First-principles data

r2SCAN meta-GGA predicts that LiNbO3-type NiTiO3 (remark: not the ground state) has a V/N of 10.0 A^3/atom. In experiments on NiTiO3 (R-3), the volume is 10.11 Å³/atom (diffraction).
DFT-LDA predicts that an ultrathin sheet of CdCl2-type MgCl2 (4-layer stack) has an EA of 2.86 eV.
DFT (PBE) predicts that In3Ga5Al2Sb10 (space group Pm, no. 6) has a mixing energy relative to Ga4AlSb5 and In4AlSb5 in the Cm structure of 6.367 meV atom⁻¹.
PET-OMat-S (machine-learned potential) predicts that a neutral In vacancy in In4Sb3As (space group P-43m) (32-atom cell, from the pure elements) has a defect formation energy of 2.23 eV.
DFT (PBE) predicts that PdIn (space group P4/mmm, no. 123) (+1% biaxial strain in the (001) plane) has a lattice parameter along the a axis of 3.339 Å and a unit-cell edge length c of 3.258 Å.
RPBE gives a (0001)-cut slab of Co (~8 Å thick, outermost Co replaced by Fe) a net spin moment of 2.17 μ_B/atom.
DFT (PBEsol) predicts that Ti2VPt (space group Fm-3m) has a mean density of states in a window of roughly ±0.4 eV centred on E_F of 0.933 states/eV per atom, a spin polarisation of the electronic states near the Fermi level of -33.78 % and a largest atomic spin magnetic moment of 0.790 Bohr magnetons.
SevenNet-0+D3(BJ) (machine-learned potential) predicts that a neutral Y antisite on the Nb site in fergusonite YNbO4 (space group C2/c, no. 15) (24-atom simulation cell, with respect to the elemental phases) has a defect formation energy of 2.79 eV.
AM05 predicts that a (111)-cut slab of Mo (~8 Å thick, outermost Mo replaced by Fe) has a mean density of states in a window of roughly ±0.2 eV centred on E_F of 0.762 states/eV per atom, a spin polarisation of the electronic states near the Fermi level of -12.64 % and a largest atomic spin magnetic moment of 2.127 Bohr magnetons.
DFT (PBEsol) gives a neutral Sb vacancy in Ga2AlP2Sb (space group P3m1) (24-atom cell) (remark: doubtful) a cell spin magnetic moment of 0.345 Bohr magnetons and a largest atomic spin magnetic moment of 0.040 Bohr magnetons.
DFT (PBEsol) predicts that Se substituting for As (site 2 of 3) in In2Al3As5 (space group Cm) (1 in 15) has a lattice parameter along the a axis of 7.155 Å, a b lattice parameter of 20.78 Å, a unit-cell edge length c of 4.116 Å, a mean dopant–neighbour distance over the 4 closest atoms of 2.645 Å and a lattice volume change on a per-atom basis of 0.799 %.
DFT (PBEsol) predicts that In2Ga4P3As3 (space group P1, no. 1) has a transverse wave speed c_T in a polycrystalline solid of 2.847 km s⁻¹ and a Debye temperature from elastic wave velocities of 331.3 K.
HSE06@PBE predicts that Janus SnSSe has a computed widest DOS gap near the Fermi level E_F of 1.499 eV and a computed HOMO-LUMO gap of 1.499 eV. Experiment gives SnSSe (alloy, P-3m1) a band gap of 1.59 eV (nanostructure, diffuse reflectance).
DFT (PBE) gives a (001)-cut slab of NiB (~9 Å thick, outermost B replaced by P) a workfunction of 4.70 eV.
DFT (PBE) gives the (100) surface of monoclinic AlNbO4 (space group C2/m) (17.4 Å film) an EA of 4.43 eV.
r²SCAN0 predicts that the (11-20) face of ScAlO3 (space group R3c, no. 161) (slab thickness = 10.2 Å) has an EA of 1.73 eV.